Calculated properties

| compound | symmetry | functional | remark | result | experimental value |
|---|---|---|---|---|---|
| SmInO3 | Pnma | HSE | 4f levels left out | calculated least direct gap 4.30 eV; calculated band gap with spin-orbit coupling 4.30 eV | band gap 4.12 eV (orthorhombic perovskite, ceramic, diffuse reflectance spectroscopy), optical gap 4.12 eV (powder, diffuse reflectance) |
| BaCr2O4 | Pmmn, #59 | HSE | - | calculated least direct gap 4.10 eV | - |
| AsInTe3 | P2_1/c, #14 | HSE | - | calculated least direct gap 1.11 eV; calculated band gap with spin-orbit coupling 1.00 eV | - |
| NNd3S3 | Pnma, #62 | HSE | 4f levels left out | calculated least direct gap 2.06 eV; calculated band gap with spin-orbit coupling 2.05 eV | - |
| AgLuSe2 | P2_12_12_1, #19 | HSE | - | calculated least direct gap 2.01 eV | - |
| CdSTe4Zn4 | Imm2, #44 | HSE | - | calculated least direct gap 2.02 eV; calculated band gap with spin-orbit coupling 1.79 eV | - |
| LaO6Pa2 | P-3m1, #164 | HSE | - | calculated least direct gap 0.97 eV; density 9.22 g/cm³; energy above competing phases 19 meV/atom | - |
| Bi2O6S | Pnma, #62 | HSE | - | calculated least direct gap 3.88 eV | - |
| chalcopyrite copper gallium telluride | - | r2SCAN+rVV10 | - | calculated least direct gap 0.79 eV | band gap 1.2 eV |
| Cl8Cs3Nb | P6_3mc, #186 | HSE | - | calculated least direct gap 1.91 eV; calculated band gap with spin-orbit coupling 1.87 eV | - |
| AsBeFO4Sr | Cc, #9 | HSE | - | calculated least direct gap 6.75 eV | - |
| Cl7Cs3Mg2 | I4/mmm, #139 | HSE | - | calculated least direct gap 6.26 eV | - |
| DyBiSe3 | R3m | HSE06+D3 | 4f levels left out | calculated least direct gap 1.43 eV | - |
| zircon-type ScAsO4 | I41/amd | HSE | - | calculated least direct gap 6.02 eV; calculated band gap with spin-orbit coupling 6.02 eV | - |
| MgO5V2 | Cmcm, #63 | HSE | - | calculated least direct gap 3.88 eV; density 3.40 g/cm³; energy above competing phases -3 meV/atom | - |
| cadmium orthogermanate | R-3, #148 | HSE | - | calculated least direct gap 2.90 eV; calculated band gap with spin-orbit coupling 2.83 eV | Cd2GeO4 (amorphous): optical gap 3.4 eV |
| antifluorite magnesium stannide | - | r²SCAN | - | calculated least direct gap 2.02 eV | smallest direct gap 1.2 eV |
| NaMgBO3 | C2/c | HSE | - | calculated least direct gap 5.54 eV; density 2.94 g/cm³; energy above competing phases 3 meV/atom | - |
| CsErTe3Zn | Cmcm, #63 | HSE | 4f levels left out | calculated least direct gap 2.14 eV; calculated band gap with spin-orbit coupling 1.91 eV | band gap 2.12 eV (orthorhombic, approximate) |
| NiP4Si3 | I-42m, #121 | HSE | - | calculated least direct gap 0.99 eV | - |
| Ag2CuPO4 | P1 | HSE | - | calculated least direct gap 2.24 eV; calculated band gap with spin-orbit coupling 1.71 eV; density 5.78 g/cm³; energy above competing phases 91 meV/atom | - |
| LaNb3O12Sr3 | R3, #146 | HSE | - | calculated least direct gap 4.88 eV | - |
| AsSe2 | C2, #5 | HSE | - | calculated least direct gap 2.05 eV; calculated band gap with spin-orbit coupling 1.60 eV | - |
| lithium antimonate | Pnna, #52 | HSE | - | calculated least direct gap 4.28 eV; calculated band gap with spin-orbit coupling 4.29 eV | - |